PET-MAD-S 1.6 (machine-learned potential) predicts that orthorhombic MgGeN2 (+1% biaxial strain parallel to (100)) has an E(ε) − E(0) of 2.331 meV per atom and an average in-plane normal stress (+ tensile, − compressive) of 3.092 GPa.

PBE+D3(BJ) predicts that ordered In0.5Ga0.5Se (P-6m2) has a bulk modulus K of 29 GPa.

MACE-MPA-0 (machine-learned potential) gives CrMoN2 (P3m1) a lowest zone-center optical phonon frequency (negative if imaginary) of 114.6 cm^-1.

DFT-PBE predicts that alpha-Fe (-1% biaxial strain parallel to (001)) has a V/N of 11.2 Å³ per atom. In experiments on unstrained Fe (Im-3m), the volume is 11.78 Å³/atom (298 K, diffraction).

DFT-PBEsol gives Al2NP (P3m1) a density of 2.746 g/cc, a mean distance to the closest neighbouring atom of 2.051 Å, a length of lattice vector a of 3.484 Å and a c-axis length of 17.08 Å.

DFT (LDA) predicts that AlBP2 (P-3m1) (remark: doubtful: it includes the strain energy of another functional's geometry) has a formation enthalpy of 0.03 eV per atom.

DFT-PBE gives Cd2SeTe (R3m) a G_VRH of 13.98 GPa, an isotropic Young's modulus in the Voigt–Reuss–Hill (VRH) scheme of 37.48 GPa, a C11 of 61.35 GPa, a C12 of 29.18 GPa and a C13 of 26.10 GPa.

RPBE gives cubic double perovskite Sr2GaSbO6 (-1% biaxial strain parallel to (110)) (remark: doubtful: the gap is so narrow that the bands may be inverted) a reciprocal of the direction-averaged inverse hole effective mass of 1.035 m_0.

DFT-PBE gives GeCSe4 (Cc) (+2.25% [100]/[010] shear strain) a calculated band gap of 1.19 eV.

DFT (LDA) gives SbB5N6 (Cm) a reciprocal of the direction-averaged inverse hole effective mass of 1.257 m_0.

DFT-PBE gives Sc5InN6 (P2/m) (-2% axial strain in the [010] direction) an electron effective mass m* of 0.27 m_0.

RPBE gives RuNi2Si6 (I4/mmm) a formation enthalpy of -0.33 eV per atom.

DFT-PBEsol gives FeCoNi2 (Pmmm) a spin polarisation in the vicinity of the Fermi level of -64.08 % and a highest spin moment of any atom of 2.617 μB.

DFT-PBEsol predicts that LiYS2 (R-3m) has a V/N of 19.6 Å³ per atom.

DFT-r2SCAN gives Mg2CdIn2SiO8 (Cm) (-1.6% biaxial strain parallel to (001)) a V/N of 11.8 Å³ per atom.

MEAM (force field) predicts that MnFeNi (Imm2) (-1.2% biaxial strain parallel to (001)) has an E(ε) − E(0) of 2.698 meV per atom and an average in-plane normal stress (+ tensile, − compressive) of -3.067 GPa.